Computed values

In experiments on Sn (I41/amd), the volume is 27.05 Å³/atom (diffraction). GFN1-xTB (tight binding) gives tin in Cmcm a volume per atom of 34.5 Å3/atom.

PET-OMat-S (machine-learned potential) predicts that Sr7Mg in P-6m2 has a volume per atom of 50.0 Å3/atom.

When Al2SiO5 (P-1) is measured, the volume is 9.13 Å³/atom (diffraction). MACE-MPA-0 (machine-learned potential) gives Al2SiO5 in Cmcm a volume per atom of 9.5 Å3/atom.

PET-MAD-S 1.6 (machine-learned potential) gives copper vanadium selenide in P-43m a volume per atom of 22.0 Å3/atom.

As measured, BP (F-43m) has a volume of 11.77 Å³/atom (diffraction). PBE gives rocksalt boron phosphide a volume per atom of 10.1 Å3/atom.

LDA predicts that V6BiSb3 in R3m has a volume per atom of 17.3 Å3/atom.

PBE gives W4BO in I-4m2 a volume per atom of 12.7 Å3/atom.

When NiS (P63/mmc) is measured, the volume is 13.60 Å³/atom (diffraction). LDA predicts that α-nickel(II) sulfide has a volume per atom of 12.5 Å3/atom.

In experiments on Fe (Im-3m), the volume is 11.64 Å³/atom (10 K, diffraction). PBEsol predicts that bcc iron in Im-3m has a volume per atom of 10.8 Å3/atom.

GFN1-xTB (tight binding) predicts that Ga3Al3AsP5 in Cm has a volume per atom of 22.0 Å3/atom.

Experimentally, Na3Sb (P63/mmc) has a volume of 29.48 Å³/atom (diffraction). PBEsol gives hexagonal Na3Sb in P63/mmc a volume per atom of 28.8 Å3/atom.

In experiments on Mg2Y (P63/mmc), the volume is 25.47 Å³/atom (diffraction). PET-OMat-S (machine-learned potential) gives C14 Mg2Y in P6_3/mmc a volume per atom of 25.9 Å3/atom.

GFN1-xTB (tight binding) gives AlGaP2 in P-4m2 a volume per atom of 21.9 Å3/atom.

PET-MAD-S 1.6+D3(BJ) (machine-learned potential) predicts that MgSnPbBr6 in P312 has a volume per atom of 31.5 Å3/atom.

PBE+D3(BJ) gives NbWS2Se2 in Cm a volume per atom of 19.0 Å3/atom.

In the lab, TiFe (Pm-3m) shows a volume of 13.18 Å³/atom (diffraction). PBEsol gives TiFe in Pm-3m a volume per atom of 12.3 Å3/atom.

In the lab, VSe (P63/mmc) shows a volume of 16.59 Å³/atom (diffraction). PBEsol predicts that VSe in P63/mmc (remark: not the ground state) has a volume per atom of 16.7 Å3/atom.

PBEsol predicts that In4BrClI2 in Cm has a volume per atom of 32.1 Å3/atom.

As measured, SiO2 (P43212) has a volume of 14.35 Å³/atom (diffraction). PBEsol predicts that low cristobalite (silica) has a volume per atom of 14.8 Å3/atom.

LDA predicts that ordered Sn0.5Ge0.5 in R-3m has a volume per atom of 27.2 Å3/atom.

PBEsol predicts that Cs2MgCdBr6 in P-3m1 has a volume per atom of 32.8 Å3/atom.

Experimentally, Y2Si2O7 (C2/m) has a volume of 12.91 Å³/atom (100 K, diffraction). MACE-MPA-0+D3(BJ) (machine-learned potential) predicts that γ-Y2Si2O7 in P21/c has a volume per atom of 13.1 Å3/atom.

MACE-MPA-0 (machine-learned potential) gives ZrTaNbN3 in Cm a volume per atom of 11.2 Å3/atom.

PBEsol gives SnSi5Ge6 in Cm a volume per atom of 22.5 Å3/atom.